Computed values

SiSe2 (#15), substitutional phosphorus impurity at the selenium site (P_Se), on 1 of 24 sublattice sites
functional: HSE06@PBE
total spin moment ms of the cell: 1 μ_B
maximum spin magnetic moment on a single atom: 0.242 μ_B

orthorhombic Bi2Se3, two-dimensional (2D) nanosheet, number of layers: 1
functional: r²SCAN+D4
E_vac − E_CBM: 4.3 eV

chalcopyrite ZnSnSb2 (110), slab thickness = 4.4 Å
functional: DFT-PBEsol
surface energy γ: 0.5 J/m²

GaB3P4 (#215)
functional: DFT-r2SCAN
remark: doubtful: it includes the strain energy of another functional's geometry
heat of formation: -0.3 eV/atom

intermetallic KRbAu2 (#225), substitutional barium impurity at the rubidium site (Ba_Rb), x_Ba = 12.5%
functional: DFT-r2SCAN
a-axis length: 8.023 Å
mean dopant–neighbour distance over the 8 closest atoms: 3.298 Å
atomic volume change ΔΩ/Ω0: -0.490 %

LaOBiTe2 (#129)
functional: DFT-r2SCAN
a-axis length: 4.298 Å
c: 16.03 Å
mass per unit volume: 6.944 g/cm^3
average nearest-neighbor distance ⟨dNN⟩: 2.738 Å
smallest interatomic separation: 2.433 Å

intermetallic IrCo (001) (#12), slab thickness = 8.6 Å
functional: DFT-PBEsol
remark: doubtful
mean density of states in a window of roughly ±0.2 eV centred on EF: 1.693 states/eV per atom

GeSi5N8 (#6), substitutional oxygen impurity at the nitrogen site (O_N) (site 6 of 8), on 1 of 24 sublattice sites
functional: PBE+D3(BJ)
remark: doubtful: it includes the strain energy of another functional's geometry
substitution energy E_sub: 1.1 eV

matlockite-type BaFCl (100), slab thickness = 6.5 Å
functional: DFT-PBEsol
surface energy γ: 0.5 J/m²

Ge3Si3N8 (#6), neutral missing germanium atom (v_Ge) (site 1 of 3), 28-site supercell
functional: RPBE
total spin moment ms of the cell: 4 μ_B
maximum spin magnetic moment on a single atom: 1.020 μ_B

Li (#63)
functional: LAK
mean density of states in a window of roughly ±0.4 eV centred on EF: 0.415 states/eV per atom

LuScSbBi (#160)
functional: PW91
remark: doubtful: it includes the strain energy of another functional's geometry
heat of formation: -0.9 eV/atom

scandium phosphide (ScP) (#194)
functional: DFT-PBEsol
heat of formation: -1.5 eV/atom
experiment: ScP (Fm-3m): formation enthalpy = -343 kJ/mol, or -1.78 eV/atom (298 K, Knudsen effusion at 1767-2209 K)

titanium sulfide (TiS2) (#164), two-dimensional (2D) nanosheet, 3-layer
functional: PBE+D3(BJ)
cleaving energy: 0.6 J/m²

gallium aluminum phosphide (Ga3AlP4) (#38), substitutional germanium impurity at the phosphorus site (Ge_P) (next to 4 Ga), on 1 of 16 sublattice sites
functional: DFT-PBE
a-axis length: 3.880 Å
b-axis length: 7.827 Å
c: 11.10 Å
mean dopant–neighbour distance over the 4 closest atoms: 2.452 Å
atomic volume change ΔΩ/Ω0: 0.919 %

alpha-Li2O (111), slab thickness = 7.9 Å
functional: RPBE
surface energy γ: 0.5 J/m²

intermetallic IrInBi (#216), substitutional silicon impurity at the bismuth site (Si_Bi), on 1 of 8 sublattice sites
functional: DFT (LDA)
a-axis length: 6.402 Å
mean dopant–neighbour distance over the 4 closest atoms: 2.529 Å
atomic volume change ΔΩ/Ω0: -2.165 %

sodium zinc arsenide (NaZn4As3) (#166), substitutional lithium impurity at the zinc site (Li_Zn) (4-fold site), x_Li = 25%
functional: DFT-r2SCAN
mean density of states in a window of roughly ±0.4 eV centred on EF: 0.297 states/eV per atom

nickel indium sulfide (Ni3In2S2) (#166), neutral nickel-on-indium antisite (Ni_In) (6-fold site), vs. pure elements, 28 atoms/cell
functional: DFT-PBE
ΔEf: 2.1 eV

gallium scandium nitride (Ga2ScN3) (#8)
functional: MACE-MPA-0 (machine-learned potential)
heat of formation: -0.9 eV/atom

gallium aluminum arsenide (Ga3AlAs4) (#1), neutral missing aluminum atom (v_Al), biaxially strained by +1% in the (001) plane ({311} in cubic notation), cell of 32 atoms, elemental reference states
functional: r²SCAN+D4
remark: doubtful: it includes the strain energy of another functional's geometry
ΔEf: 4.5 eV

TaMo3CN3 (#156)
functional: DFT-PBE
theoretical energy band gap: 0.0 eV

Bi5SbTe9 (Cm), sheet, 2 layers
functional: HSE06@PBE
theoretical lowest direct bandgap: 0.822 eV

Ti2N2O (010) (#36), slab thickness = 9.0 Å
functional: DFT (LDA)
remark: doubtful: it includes the strain energy of another functional's geometry
surface energy γ: 1.6 J/m²

Ti2Nb3CN4 (#71)
functional: DFT-PBEsol
volume per atom: 10 Å^3/atom

NiAs-type CrTe (11-20), slab thickness = 6.1 Å
functional: DFT-r2SCAN
mean density of states in a window of roughly ±0.4 eV centred on EF: 0.355 states/eV per atom
spin polarization near the Fermi level: 82.05 %
maximum spin magnetic moment on a single atom: 3.724 μ_B

InGaMgO4 (R3m), (11-20) surface, 8.4 Å film
functional: DFT-HSE06
valence band maximum below the vacuum level: 6.9 eV

In2GaSbAs2 (P3m1), Sn substituting for As (next to 3 Ga and 1 In), 1 in 8
functional: DFT-PBEsol
substitution energy E_sub: 0.5 eV

In3AsSb2 (#156), substitutional lead impurity at the indium site (Pb_In) (next to 1 As and 3 Sb), on 1 of 12 sublattice sites
functional: DFT-PBEsol
a-axis length: 4.521 Å
c: 11.09 Å
mean dopant–neighbour distance over the 4 closest atoms: 2.870 Å
atomic volume change ΔΩ/Ω0: 1.756 %

sodium barium phosphide (NaBaP) (#189)
functional: DFT-PBEsol
volume per atom: 27 Å^3/atom
experiment: volume = 28.37 Å³/atom (diffraction)

In2Al2N3P (#25), substitutional zinc impurity at the aluminum site (Zn_Al) (next to 2 N), on 1 of 8 sublattice sites
functional: DFT-PBEsol
mean density of states in a window of roughly ±0.4 eV centred on EF: 0.092 states/eV per atom

SnSiC2 (#186)
functional: DFT-HSE06
theoretical energy band gap: 1.9 eV